Simulation summary

Q: What does MS2 give for Mg₅Zn₂Se₇ (space group Immm)?
A: The hole mass (harmonic mean over directions) is 0.508 m_e.

Q: What does PBE+D3(BJ) give for ordered AlSe₀.₅S₀.₅ (space group P6̄m2)?
A: The lattice constant a is 3.639 Å and the lattice constant c is 15.98 Å.

Q: What does PBE give for GdEuO2 (space group R3m)?
A: The formation energy is -2.71 eV per atom.

Q: What does PBEsol+D3 give for tetragonal SiS₂ (space group I4̄2d) (remark: doubtful: it relaxed to a cell whose proportions differ from the given one's by over 8%)?
A: The elastic constant C44 is 46.63 GPa, the Poisson's ratio (Hill average) is 0.216, the longitudinal speed of sound in a polycrystal is 5.203 km/s, the transverse speed of sound in a polycrystal is 3.130 km/s and the elastic Debye temperature is 376.0 K.

Task: estimate the PBEsol result for the neutral Re self-interstitial (Reᵢ) in Re₇B₃ (space group P6₃mc) (40-atom cell).
Answer: largest shift of a host atom 2.253 Å

Task: estimate the PBE result for the (010) surface of TiNbO4 (space group Cmmm) (3.4 Å film).
Answer: surface energy 0.92 J/m²

Q: What does PW91 give for the (010) β-NaFeO2-type MgSiN₂ surface (16.2 Å film) (remark: doubtful: it includes the strain energy of another functional's geometry)?
A: The surface energy is 1.93 J/m².

Q: What does optB88-vdW give for ordered Sn₀.₁Si₀.₉ (space group I4̄m2)?
A: The calculated widest gap near the Fermi level is 0.344 eV and the calculated gap between filled and empty levels is 0.344 eV.

Task: estimate the SCAN result for the (100) Sr₂GaTaO₆ surface (space group I4/m) (11.1 Å film).
Answer: electron affinity 2.42 eV

Q: What does optB88-vdW give for the (100) surface of Si5C2Ge3 (space group I-4m2) (7.2 Å film)?
A: The work function is 4.80 eV.

Q: What does MACE-MPA-0+D3(BJ) (machine-learned potential) give for GeP (space group C2/m)?
A: The volume is 20.7 Å³ per atom.
As measured, it has a volume of 20.75 Å³/atom (90 K, diffraction).

Task: estimate the PET-MAD-S 1.6 (machine-learned potential) result for the (100) ε-Ti₂N surface (7.4 Å film).
Answer: surface energy 2.91 J/m²